Computed values

HSE06 hybrid DFT predicts that Cu3PSe4 (P-43m) (remark: doubtful) has a calculated smallest direct gap of 0.701 eV. Measurements on Cu3PSe4 (Pmn21) find a band gap of 1.35 eV (optical band gap).
PET-OMat-S (machine-learned potential) predicts that tetragonal NiCo₂Ga₃ intermetallic (P4/mmm) has a mean atomic volume of 12 Å^3/atom.
DFT-LDA gives LaIr3Cu2 (P6/mmm) a density of states within about 0.2 eV of the Fermi energy of 0.805 states/eV per atom.
r2SCAN meta-GGA predicts that tetragonal RbAlSiO₄ (I4̄) (remark: doubtful) has a hole conductivity effective mass (directional harmonic mean) of 1.918 m₀.
r2SCAN meta-GGA gives trigonal HfMoSi₂C₄ (P3m1) (+2% biaxial strain in the (0001) plane) an ε_⊥ (normal to the (0001) plane) of -1.094 %.
r2SCAN meta-GGA predicts that InGaN2 (R-3m) (at 1.5 GPa) has a calculated electronic band gap of 1.1 eV. In experiments on In0.5Ga0.5N (alloy, wurtzite, P63mc), the band gap is 1.75 eV (film, 295 K, optical absorption).
DFT (PBEsol) predicts that cubic Mg₂AuIn intermetallic (Fm3̄m) has a min. optical phonon freq. at Γ (imag. as negative) of 60.04 cm-1.
r2SCAN meta-GGA gives Al4Sb3As (R-3m) (at 4.5 GPa) a min. optical phonon freq. at Γ (imag. as negative) of 66.50 cm-1.
r2SCAN meta-GGA predicts that PdRuF6 (R-3) (+0.5% biaxial strain in the (0001) plane) has a mean atomic volume of 13 Å^3/atom.
DFT (PBEsol) predicts that tetragonal RhNiCd₂ intermetallic (P4/mmm) has a mean atomic volume of 15 Å^3/atom.
HSE06 hybrid DFT predicts that antifluorite dicalcium silicide has a calculated electronic band gap of 1.1 eV. When Ca2Si (Pnma) is measured, the band gap is 0.9 eV (298 K).
DFT-LDA gives cubic lanthanum silver sulfide La₅AgS₈ (F4̄3m) a hole conductivity effective mass (directional harmonic mean) of 2.220 m₀.
BEEF-vdW gives monoclinic LuH₂S₂Cl (P2₁/m) a mean atomic volume of 19 Å^3/atom.
r2SCAN meta-GGA gives cubic FeV intermetallic (Pm3̄m) (-3% biaxial strain in the (001) plane) (remark: doubtful) a density ρ of 7.319 g/cm3, an average nearest-neighbour interatomic distance of 2.507 angstrom, a smallest first-neighbour distance of vanadium of 2.507 angstrom, a maximum first-shell bond length around vanadium of 2.507 angstrom and an ε_⊥ (normal to the (001) plane) of 1.413 %.
r²SCANh gives GaN (P42/mnm) a calculated smallest direct gap of 3.047 eV. When GaN (hexagonal, P63mc) is measured, the band gap is 3.44 eV (298 K).
HSE06 hybrid DFT predicts that Ba4N2HI (R-3m) has a min. optical phonon freq. at Γ (imag. as negative) of 24.32 cm-1.